As measured, SnTe (Fm-3m) has a formation enthalpy of -61.2 kJ/mol (NaCl structure (B1), 298 K).
Task: estimate the SCAN result for rock-salt SnTe (remark: doubtful: it includes the strain energy of another functional's geometry).
Answer: E_f -0.2 eV per atom

Measurements on Cu (Fm-3m) find a volume of 11.79 Å³/atom (293 K, diffraction).
Q: What does GGA-PBE give for face-centered cubic Cu?
A: The V/N is 12 Å³ per atom.

Task: estimate the HSE06@PBE result for SiSn(0001) surface in P63/mmc, no. 194 (6.9 Å film, hydrogen-capped).
Answer: CBM depth below vacuum 3.7 eV

Q: What does SevenNet-0 (machine-learned potential) give for N_i⁰ in InGaAl2N4 in P-42m, no. 111 (32-atom cell, from the pure elements)?
A: The formation energy is 2.6 eV.

Task: estimate the HSE result for O_N in ReNCl4 in I4, no. 79 (1 in 4).
Answer: computed gap between the highest occupied and lowest unoccupied levels 1.036 eV, M_tot per cell 0.998 μB and maximum site-projected spin moment 0.797 μB

Q: What does GGA-PBEsol give for PtPdSi2(010) surface in Pmc21, no. 26 (18.2 Å film) (remark: doubtful: it includes the strain energy of another functional's geometry)?
A: The surface energy γ is 2.3 J m-2.

Q: What does MACE-MPA-0 (machine-learned potential) give for InPb in I-4m2?
A: The V/N is 31 Å³ per atom.

Task: estimate the r²SCAN result for L10 PdNi(110) surface (5.6 Å film).
Answer: DOS near EF (about ±0.2 eV) 1.158 states/eV per atom, spin polarization near the Fermi level -81.12 % and maximum site-projected spin moment 1.045 μB

In the lab, LiF (Fm-3m) shows a volume of 8.17 Å³/atom (diffraction).
Q: What does PET-OMAD-S+D3(BJ) (machine-learned potential) give for LiF in Fm-3m, no. 225?
A: The V/N is 8 Å³ per atom.

Q: What does MACE-MPA-0 (machine-learned potential) give for TiPtCuAl3 in Amm2, no. 38?
A: The E_f is -0.6 eV per atom.

Task: estimate the PW91 result for hcp Cd(0001) surface (10.6 Å film) (remark: doubtful).
Answer: DOS near EF (about ±0.2 eV) 0.244 states/eV per atom

Q: What does LDA give for NaBiTe2(11-20) surface in R3m, no. 160 (5.2 Å film) (remark: doubtful: it includes the strain energy of another functional's geometry)?
A: The surface energy γ is 0.3 J m-2.

Q: What does GGA-PBEsol give for a two-dimensional (2D) nanosheet of In4Ga2Se3S3 (remark: doubtful: it includes the strain energy of another functional's geometry)?
A: The ΔE_mix vs. isostructural 2D In2GaSe3 and 2D In2GaS3 is 5.961 meV per atom.

Task: estimate the LDA result for TiMoN(110) surface in Imma, no. 74 (7.4 Å film).
Answer: DOS near EF (about ±0.2 eV) 0.691 states/eV per atom

Q: What does GGA-PBEsol give for the (101) surface of BaCr2As2 in I4/mmm (11.4 Å film) (remark: not the ground state)?
A: The magnetization M is 0.9 μB/atom.

Q: What does GGA-PBE give for the (11-20) surface of Mg3ZnO4 in R-3m (6.0 Å film)?
A: The surface energy γ is 1.8 J m-2.

Q: What does GGA-PBEsol give for a neutral Se-on-Te antisite (site 2 of 8) in a sheet of Bi5SbSeTe8 (30-atom cell) (remark: doubtful: the reference from which the result counts may be unsound)?
A: The ionization energy is 5.4 eV.

Measurements on In2O3 (Ia-3) find an electron affinity of 4.5 eV.
Q: What does GGA-PBE give for corundum-type In2O3(0001) surface (9.7 Å film)?
A: The CBM depth below vacuum is 5.0 eV.

Q: What does GGA-PBEsol give for Ta_Nb⁰ (site 1 of 2) in HfTaNb2N4 in P3m1, no. 156 (32-atom cell, from the pure elements)?
A: The formation energy is 0.2 eV.

Q: What does HSE give for the (010) surface of orthorhombic ZnSiN2 in Pna21 (9.5 Å film)?
A: The ionization energy is 6.9 eV.

Task: estimate the HSE06@PBE result for a two-dimensional (2D) nanosheet of ZrSSe.
Answer: ionization energy 6.4 eV

When Ga0.5In0.5Sb (alloy, F-43m) is measured, the band gap is 0.43 eV.
Task: estimate the r²SCAN result for InGaSb2 in P3m1, no. 156.
Answer: computed band gap 0.0 eV

As measured, InAs (F-43m) has a volume of 27.79 Å³/atom (diffraction).
Q: What does RPBE give for zinc-blende InAs in F-43m, no. 216?
A: The V/N is 31 Å³ per atom.

Q: What does GGA-PBEsol give for GaAlSb2 in Cm, no. 8 (remark: doubtful)?
A: The average vF is 9.482 10⁵ m/s.

Q: What does HSE give for PbGeSi14 in P-42m?
A: The computed largest gap near EF is 0.613 eV and the computed gap between the highest occupied and lowest unoccupied levels is 0.613 eV.

Q: What does GGA-PBEsol give for W_V in VTaC2 in R-3m, no. 166 (25% W)?
A: The DOS near EF (about ±0.4 eV) is 0.402 states/eV per atom.

Task: estimate the RPBE result for HfTiO4(010) surface in P21212, no. 18 (10.1 Å film).
Answer: CBM depth below vacuum 3.8 eV

Task: estimate the r2SCAN+rVV10 result for InCu2Sb(11-20) surface in P-6m2, no. 187 (8.4 Å film).
Answer: work function φ 4.6 eV

Q: What does GGA-PBEsol give for N substituting for C (site 1 of 5) in MoSi4C5 in R3m (20% N)?
A: The lattice parameter along the a axis is 3.036 angstrom, the unit-cell edge length c is 41.70 angstrom, the average bond length at the dopant site (4 nearest neighbors) is 2.101 angstrom and the relative change in volume per atom is 2.689 %.

Task: estimate the GGA-PBEsol result for a neutral Pd-on-Sc antisite in L12 ScPd3 in Pm-3m (32-atom cell) (remark: doubtful).
Answer: DOS near EF (about ±0.4 eV) 0.705 states/eV per atom

Task: estimate the LDA result for a sheet of HfSSe in P3m1 (3 layers).
Answer: computed band gap 0.5 eV

Task: estimate the GGA-PBEsol result for a thin (010)-oriented layer of Sc2Pt3Si2 (about 13 Å thick).
Answer: computed band gap 0.0 eV